DFT-PBEsol predicts that sodium iodide (NaI) [No. 225] has a calculated minimum vertical band gap of 3.606 eV. As measured, it has a band gap of 5.9 eV (at an uncertain temperature).
PBE+U predicts that CrV$_2$Li$_6$F$_{18}$ [No. 12] has a lattice constant a of 15.10 Å, a unit cell dimension b of 8.653 Å, a length of lattice vector c of 4.544 Å and a β angle of the conventional unit cell of 90.60 deg.